Computed values

| Crystal | Space group | Case | Method | Remark | Result | measured |
|---|---|---|---|---|---|---|
| half-Heusler YNiSb | - | - | PET-OMat-S (machine-learned potential) | - | mean atomic volume 21.4 Å³/atom | volume 20.96 Å³/atom (diffraction) |
| ScBi₂FeO₆ | R3, no. 146 | +0.75% [0001] uniaxial strain | DFT-PBEsol | not the ground state | net spin moment 0.50 μB/atom | - |
| FeI₃O₉ | P6₃, no. 173 | +1.6% [0001] uniaxial strain | DFT-PBE | not the ground state; doubtful | largest atomic spin magnetic moment 3.972 μ_B; strain energy per atom 0.120 meV per atom | unstrained FeI3O9 (P63): ordered moment 4.08 μB (for Fe, 1.6 K, neutron powder diffraction) |
| PdNiGeSi | P21/m | +4.5% biaxial strain in the (001) plane, other dimensions held | CHGNet 0.3.0 (machine-learned potential) | doubtful: it relaxed to a cell whose proportions differ from the given one's by over 8% | strain energy per atom 39.82 meV per atom; average in-plane stress (tensile positive) 8.708 GPa | - |
| Os₂P₂NF | Pc, no. 7 | - | DFT (LDA) | - | E_f -0.43 eV atom⁻¹ | - |
| MgRh2Al | Fm-3m | - | DFT-r2SCAN | - | frequency of the lowest Γ-point optical mode (negative values denote imaginary frequencies) 200.1 1/cm | - |
| GeSi₅N₈ | R3̄m, no. 166 | (0001) plane strained biaxially by +1.6% | DFT-PBE | - | strain component in the direction normal to (0001) -0.363 % | - |
| Mo₃Sb₇ | Im3̄m, no. 229 | +0.5% [111] uniaxial strain | TPSS | - | density of states within about 0.4 eV of the Fermi energy 0.835 states/eV per atom | - |